Formula & Symmetry & Case & Functional & Computed VBM–CBM gap [eV] & experimental value \\
\hline
Cu$_{3}$TaSSe$_{3}$ & R3m & - & DFT-HSE06 & 2.51 & - \\
SrBaSSe & R3m & - & DFT-r2SCAN & 2.52 & - \\
tetragonal BiOBr & - & - & rVV10 & 2.04 & band gap 2.77 eV \\
CsNa$_{2}$Bi & Pmmn & [010] axis strained by -1.5%, remaining dimensions unchanged & DFT-HSE06 & 0.41 & - \\
Ga$_{2}$Te$_{5}$ & I4/m & uniaxial strain ε = -2.4% along [001] & DD-r2SCANH+SOC & 1.58 & Ga2Te5 (I4/m): smallest direct gap 1.36 eV (film, optical absorption corrected for scattering) \\
Sb$_{2}$PS$_{2}$ & C2/m & - & rVV10 & 0.22 & - \\
HgBe$_{4}$SSe$_{4}$ & R3m & - & SOGGA & 0.66 & - \\
Ga3AlN4 & P-43m & - & DD-RSH-CAM & 4.09 & Al0.25Ga0.75N (alloy): optical gap 4.2 eV (film, nanostructure, 10 K, approximate absorption edge, waveguide layer in GaN quantum dot heterostructure, photoluminescence excitation) \\
Ag$_{2}$Te & P2$_{1}$2$_{1}$2$_{1}$ & - & DFT-HSE06 & 0.48 & Ag2Te (P21/c): band gap 0.06 eV \\
IrCu3 & P-6m2 & - & DFT (LDA) & 0.00 & - \\
MgZn$_{4}$SSe$_{4}$ & I$\bar{4}$m2 & - & r2SCAN+rVV10 & 2.22 & - \\
MgLaNi$_{2}$Si$_{2}$ & P$\bar{3}$m1 & - & DFT-PBEsol & 0.00 & - \\
ScAgTe$_{2}$ & R3m & - & B1WC & 1.11 & - \\
RuPt & P-3m1 & - & DFT-r2SCAN & 0.00 & - \\
Ni$_{2}$CuAl & I4/mmm & -0.5% (001) biaxial strain & PBEsol+DMFT & 0.00 & - \\
LaCuO$_{2}$ & C2/m & - & DFT-HSE06 & 3.91 & - \\